Simulation summary

- La2Fe2O3S2 (space group I4/mmm): PBEsol (remark: doubtful: two programs disagree under PBEsol) net magnetization 0.8 μB per atom
- CoNi2Ga (space group P4/mmm): WC net magnetization 0.5 μB per atom
- Li5RhO4 (space group C2/m): TM net magnetization 0.2 μB per atom
- Fe2NiB (space group I-4): HSE06 net magnetization 1.6 μB per atom
- CrSeS (space group P3m1), in the unit cell of VSeS: SCAN net magnetization 0.8 μB per atom
- Fe2Co4AlSi (space group P4/nmm): r2SCAN net magnetization 1.4 μB per atom [experimental value: Co2FeAl0.5Si0.5 (alloy, Heusler, Fm-3m): saturation moment per atom 1.38 μB (epitaxial film, SQUID magnetometry)]
- CsCl-type plutonium monoselenide: HSEsol net magnetization 3.0 μB per atom
- Cs2CoF6 (cesium hexafluorocobaltate(IV)) (space group Fm-3m): HSE06 net magnetization 0.1 μB per atom
- Fe3As2O8 (space group P-1), (001) in-plane biaxial strain of +2%: r²SCAN+rVV10 net magnetization 0.9 μB per atom
- CoRhCl6 (space group R-3): HSE06 net magnetization 0.5 μB per atom
- MoRu4Ge3 (space group I4/mmm): r2SCAN net magnetization 0.2 μB per atom
- Ni3PtAg5 (space group Imm2), collinear AFM, moments changing sign from one (100) plane to the next: PBEsol (remark: doubtful: a label or description may not fit the structure that was computed) net magnetization 0.0 μB per atom
- CuMn2InS4 (space group I-42m): PBEsol net magnetization 0.0 μB per atom
- Y3FeMg5 (space group P-62m): HISS (remark: not the ground state) net magnetization 0.3 μB per atom
- WIrCo2 (space group Cmcm), (010) in-plane biaxial strain of +0.8%: PBEsol net magnetization 0.1 μB per atom
- MnAs2O6 (space group P-31m), in the unit cell of MnSb2O6: PBEsol net magnetization 0.6 μB per atom
- FeGe2F6 (space group P-1), (001) in-plane biaxial strain of -1%: optPBE-vdW net magnetization 0.4 μB per atom
- V6NiGa (space group Pm-3), in the unit cell of Mo6NiGa: PBEsol net magnetization 0.2 μB per atom
- PtCo4Ni3 (space group Pmm2): HSE06 (remark: doubtful: the cells may be in different spin or electronic states, so their differences needn't come from the stated change) net magnetization 1.3 μB per atom
- Mg2CoO3 (space group Immm): HSE06 (remark: not the ground state; doubtful: a reported test of magnetic order or of stability may not show what is said of it) net magnetization 0.0 μB per atom
- CaCePd2As2 (space group Pmma), uniaxial strain ∥ [001]: -0.8%: PBEsol net magnetization 0.0 μB per atom
- MnS6F2 (space group C2/m), -1.2% biaxial strain in the (010) plane: rev-vdW-DF2 net magnetization 0.6 μB per atom
- Ti2FePtCo2Al2 (space group P-4m2): PBEsol net magnetization 0.1 μB per atom
- FePt (iron platinum) (space group Pmma): HSE06 net magnetization 0.0 μB per atom [experimental value: FePt (P4/mmm): net moment 1.7 μB/atom]